First-principles data

According to r²SCAN, RhPt3 [Pmmm] has a density of 19.17 g/cm³, a mean distance to the nearest neighbour of 2.734 Å, a lattice constant a of 2.764 Å, a lattice constant b of 3.898 Å, a lattice constant c of 5.533 Å and a shortest distance from Rh to another atom of 2.747 Å. At the r²SCAN level, trigonal CsRbZn2P2 [P-3m1] shows a density of 4.180 g/cm³, a mean distance to the nearest neighbour of 2.800 Å, a lattice constant a of 4.088 Å, a lattice constant c of 11.28 Å and a mean distance from the Rb site to its 12 nearest neighbours of 3.600 Å. According to r²SCAN, hexagonal HfAuAl [P-6m2] has a density of 12.44 g/cm³, a mean distance to the nearest neighbour of 2.699 Å, a lattice constant a of 4.411 Å, a lattice constant c of 3.189 Å and a shortest distance from Au to another atom of 2.547 Å. According to r²SCAN, TaNi2 [I4/mmm] has a density of 12.80 g/cm³, a mean distance to the nearest neighbour of 2.577 Å, a lattice constant a of 3.145 Å, a lattice constant c of 7.825 Å and a mean distance from the Ta site to its 10 nearest neighbours of 2.584 Å. In experiments on it, a = 3.154, c = 7.905 Å (diffraction). At the r²SCAN level, trigonal ZrVNbN3 [P3m1] shows a density of 7.332 g/cm³, a mean distance to the nearest neighbour of 2.165 Å, a lattice constant a of 3.106 Å, a lattice constant c of 7.511 Å and a mean distance from the V site to its 6 nearest neighbours of 2.117 Å. According to r²SCAN, orthorhombic NaGaSSe [I2_12_12_1] has a density of 3.458 g/cm³, a mean distance to the nearest neighbour of 2.441 Å, a lattice constant a of 6.394 Å, a lattice constant b of 6.545 Å, a lattice constant c of 9.353 Å and a mean distance from the Na site to its 4 nearest neighbours of 2.839 Å. According to r²SCAN, trigonal Mo3AlNi2 [P3m1] has a density of 8.588 g/cm³, a mean distance to the nearest neighbour of 2.556 Å, a lattice constant a of 2.726 Å, a lattice constant c of 12.99 Å and a mean distance from the Mo site to its 12 nearest neighbours of 2.783 Å. At the r²SCAN level, monoclinic Pb4ZnCuO6 [C2/m] shows a density of 9.377 g/cm³, a mean distance to the nearest neighbour of 2.092 Å, a lattice constant a of 5.326 Å, a lattice constant b of 13.15 Å, a lattice constant c of 5.371 Å and a β of the conventional cell of 97.07 °. According to r²SCAN, tetragonal LaGa3Al [I4mm] has a density of 6.016 g/cm³, a mean distance to the nearest neighbour of 2.707 Å, a lattice constant a of 4.518 Å, a lattice constant c of 10.14 Å and a mean distance from the Ga site to its first shell of neighbours of 2.596 Å. At the r²SCAN level, cubic TiRuAl2 [F-43m] (biaxially strained by -1.2% in the (001) plane) shows a density of 5.912 g/cm³, a mean distance to the nearest neighbour of 2.646 Å, a shortest distance from Ti to its first shell of neighbours of 2.646 Å, a longest distance from Ti to its first shell of neighbours of 2.646 Å and a strain normal to the (001) plane of 1.997 %. According to r²SCAN, orthorhombic ScTaN2O [Pmc2_1] has a density of 7.433 g/cm³, a mean distance to the nearest neighbour of 2.003 Å, a lattice constant a of 3.813 Å, a lattice constant b of 5.565 Å, a lattice constant c of 5.683 Å and a mean distance from the Sc site to its 6 nearest neighbours of 2.310 Å. According to r²SCAN, hexagonal Pt2Si has a density of 15.90 g/cm³, a mean distance to the nearest neighbour of 2.410 Å, a lattice constant a of 6.475 Å, a lattice constant c of 3.610 Å and a mean distance from the Pt site to its first shell of neighbours of 2.764 Å. Experiment gives it a density of 16.271 g/cm³ (β, Fe2P type, X-ray density) and a = 6.44, c = 3.573 Å (Fe2P type).